According to HSE06, MgSnSb2 [#160] (same cell size and shape as MgSnBi2) has a theoretical band gap of 0.00 eV.

At the PBEsol level, wurtzite AlAs [#186] (same cell size and shape as GaAs) (remark: without LO-TO splitting) shows a highest zone-center phonon frequency of 362 cm-1. As measured, unstrained AlAs (zinc blende, F-43m) has a highest zone-centre phonon of 363 cm⁻¹ (Raman).